In experiments on Ag2BaAs2 (I4/mmm) at ambient pressure, a = 4.603, c = 10.867 Å (295 K, diffraction). Calculations on Ag₂BaAs₂ (space group I4/mmm, #139) (at p = 4 GPa) with DFT-r2SCAN yield an a of 4.484 Å, a lattice constant c of 11.07 Å, a D_calc of 7.504 g cm⁻³, an average nearest-neighbor distance of 2.782 Å, a shortest Ag–X distance (X in the first shell) of 2.692 Å and a maximum first-shell Ag–neighbour separation r_max of 2.692 Å.